Calculated properties

| formula | symmetry | case | theory | remark | net magnetization [μB per atom] | measured |
|---|---|---|---|---|---|---|
| B35 FeGe(10-10) surface | - | 7.2 Å thick film | GGA-PBE | - | 0.88 | - |
| MnOF | Pnma, No. 62 | - | r2SCAN+rVV10 | - | 1.33 | - |
| H4FeO2Cl2(110) surface | C2/m, No. 12 | 17.3 Å thick film | r2SCAN meta-GGA | doubtful: the cell isn't fully relaxed | 0.44 | - |
| Cu2Co | - | slab cut parallel to the (0001) plane, ~13 Å slab cut parallel to {111} of the cubic parent structure, with Ag occupying the outermost Cu sites | DFT-LDA | - | 0.54 | - |
| PdCuFe2N | P4/mmm, No. 123 | - | r2SCAN meta-GGA | - | 1.19 | - |
| Heusler InMnNi2(110) surface | - | 6.4 Å thick film | PW91 | - | 1.09 | - |
| SnFe3 | P63/mmc, No. 194 | - | GGA-PBEsol | - | 1.68 | saturation moment per atom = 1.7 μB (single crystal, 2 K, SQUID magnetometry) |
| Bi2In2Eu | P-3m1, No. 164 | - | r2SCAN meta-GGA | - | 1.43 | - |
| Cs2MoTlF6 | Fm-3m | (110) surface, 10.1 Å film | r2SCAN+D3(BJ) | - | 0.30 | - |
| ZnCo | P-6m2, No. 187 | - | GGA-PBEsol | - | 0.62 | - |
| MnCdTe2(10-10) surface | P-3m1, No. 164 | 14.7 Å thick film | GGA-PBEsol | not the ground state | 1.22 | - |
| tetragonal MoO2(001) surface | - | 7.9 Å thick film | RPBE | doubtful: the cells may differ in a second way, such as a distortion that only some of them made, so their differences needn't come from the stated change | 0.02 | - |
| Rb2ZnNiCl6 | P-3m1 | - | HSE06 hybrid DFT | - | 0.20 | - |
| FeB | Pnma, No. 62 | - | DFT-LDA | - | 0.53 | saturation moment per atom = 0.549 μB (powder, magnetometry) |
| Fe6LiSiGe3 | R3m, No. 160 | - | PW91 | - | 0.81 | - |
| CrTi2N3 | Immm, No. 71 | - | GGA-PBEsol | - | 0.31 | - |